rutile titania, -1.5% biaxial strain parallel to (001) by PBEsol -> unit-cell parameter a 4.522 Å, lattice parameter c 2.970 Å, calculated density 4.367 g/cm^3, average nearest-neighbor distance 1.943 Å, shortest Ti–neighbor distance in the first coordination shell 1.943 Å, longest Ti bond length in the first coordination shell 1.944 Å [experiment: unstrained TiO2 (rutile, P42/mnm): a = 4.584, c = 2.953 Å, density 4.2 g/cm³ (specific gravity)]
HgZnTe2 in Pm by PBEsol -> unit-cell parameter a 4.636 Å, b-axis length 6.597 Å, lattice parameter c 12.33 Å, calculated density 7.006 g/cm^3, average nearest-neighbor distance 2.650 Å, β (conventional cell) 100.8 degrees
HfZr3O8 in C2/m, #12 by PBEsol -> unit-cell parameter a 11.86 Å, b-axis length 3.575 Å, lattice parameter c 6.191 Å, calculated density 7.457 g/cm^3, average nearest-neighbor distance 2.181 Å, β (conventional cell) 100.0 degrees
CoNiSi2 in Pmn21, #31, +1% biaxial strain parallel to (001) by PBEsol -> unit-cell parameter a 3.154 Å, b-axis length 5.232 Å, lattice parameter c 5.680 Å, calculated density 6.159 g/cm^3, average nearest-neighbor distance 2.263 Å, shortest Co–neighbor distance in the first coordination shell 2.276 Å
Pb2ZrSnO6 in P4/mmm, #123 by PBEsol -> unit-cell parameter a 4.124 Å, lattice parameter c 8.163 Å, calculated density 8.615 g/cm^3, average nearest-neighbor distance 2.211 Å
TiWAl in P-6m2, #187 by PBEsol -> unit-cell parameter a 4.495 Å, lattice parameter c 2.664 Å, calculated density 9.215 g/cm^3, average nearest-neighbor distance 2.618 Å
Na2IrO3 (sodium iridate) in C2/m, #12, under uniaxial strain of +1.5% in the [100] direction by PBE -> unit-cell parameter a 5.623 Å, b-axis length 9.519 Å, lattice parameter c 5.629 Å, calculated density 6.702 g/cm^3, average nearest-neighbor distance 2.143 Å, shortest Ir–neighbor distance in the first coordination shell 2.057 Å [experiment: Na2IrO3 (monoclinic honeycomb, C2/m): a = 5.427, b = 9.395, c = 5.614 Å (single crystal, x-ray diffraction, on the paper's own axes)]
P (phosphorus), two-dimensional crystal by PBE -> unit-cell parameter a 3.299 Å, b-axis length 4.623 Å, average nearest-neighbor distance 2.221 Å, vertical distance between the top and bottom atoms 2.103 Å, shortest P–neighbor distance in the first coordination shell 2.221 Å, longest P bond length in the first coordination shell 2.258 Å
Ru3Pt in Imm2, #44, +2.25% biaxial strain parallel to (001) by r²SCAN -> unit-cell parameter a 2.790 Å, b-axis length 8.864 Å, lattice parameter c 4.652 Å, calculated density 14.38 g/cm^3, average nearest-neighbor distance 2.695 Å, shortest Ru–neighbor distance in the first coordination shell 2.694 Å
AuPd4In3 in P-6m2, #187 by PBEsol -> unit-cell parameter a 2.977 Å, lattice parameter c 18.86 Å, calculated density 11.09 g/cm^3, average nearest-neighbor distance 2.777 Å
HgZnS2 in R3m, #160, at 6 GPa by PBE -> unit-cell parameter a 3.898 Å, lattice parameter c 19.59 Å, calculated density 6.378 g/cm^3, average nearest-neighbor distance 2.348 Å, shortest Zn–neighbor distance in the first coordination shell 2.283 Å, longest Zn bond length in the first coordination shell 2.349 Å
Sn5ZnO6 in P4mm by r²SCAN+D3(BJ) -> unit-cell parameter a 3.819 Å, lattice parameter c 14.10 Å, calculated density 6.098 g/cm^3, average nearest-neighbor distance 2.161 Å
MnFeCoNi5 in Pmm2, #25 by PBEsol -> unit-cell parameter a 3.474 Å, b-axis length 3.531 Å, lattice parameter c 6.972 Å, calculated density 8.993 g/cm^3, average nearest-neighbor distance 2.448 Å, shortest Fe–neighbor distance in the first coordination shell 2.419 Å
CuCrTe2 in P-4m2, #115 by PBEsol -> unit-cell parameter a 4.224 Å, lattice parameter c 5.836 Å, calculated density 5.912 g/cm^3, average nearest-neighbor distance 2.554 Å, shortest Cr–neighbor distance in the first coordination shell 2.593 Å, longest Cr bond length in the first coordination shell 2.593 Å
BaAg2O2 in I41/amd, #141, -0.5% biaxial strain parallel to (110) by PBEsol -> unit-cell parameter a 5.825 Å, lattice parameter c 10.71 Å, calculated density 7.035 g/cm^3, average nearest-neighbor distance 2.156 Å, shortest Ag–neighbor distance in the first coordination shell 2.051 Å, longest Ag bond length in the first coordination shell 2.051 Å
Ti2Sn2S7Se, sheet by PBEsol -> unit-cell parameter a 6.265 Å, b-axis length 6.974 Å, average nearest-neighbor distance 2.457 Å, vertical distance between the top and bottom atoms 3.030 Å, shortest Ti–neighbor distance in the first coordination shell 2.375 Å, longest Ti bond length in the first coordination shell 2.630 Å